Calculated properties

[modified Tersoff (force field)] 2H-Si, uniaxial strain ε = -1% along [0001] (remark: without LO-TO splitting): top optical phonon = 621 cm⁻¹ [observed: unstrained Si (4-layer polytype, P63/mmc): highest zone-centre phonon 516 cm⁻¹ (powder, Raman at room temperature)]
[DFT-LDA] cubic TaKO3, input structure in space group P4mm: volume = 12 Å³ per atom [observed: volume 12.69 Å³/atom (298 K, diffraction)]